{"compound": "In2SnO5", "space_group": "Cmc21", "method": "HSE", "calculated minimum direct band gap [eV]": 2.96, "calculated band gap with SOC [eV]": 2.75, "ρ_calc [g/cm3]": 6.34, "decomposition energy (negative if stable) [meV per atom]": 44}
{"compound": "Y₂I₃", "space_group": "#12", "method": "HSE", "calculated minimum direct band gap [eV]": 1.06, "calculated band gap with SOC [eV]": 0.88}
{"compound": "Sc₂GeO₅", "space_group": "#15", "method": "HSE", "calculated minimum direct band gap [eV]": 6.18}
{"compound": "sulvanite-type copper tantalum sulfide", "space_group": "#215", "method": "HSEsol", "calculated minimum direct band gap [eV]": 3.46, "calculated band gap with SOC [eV]": 2.88, "ρ_calc [g/cm3]": 5.04, "decomposition energy (negative if stable) [meV per atom]": -71, "experiment": "optical gap 2.7 eV (at an unstated temperature, by optical absorption)"}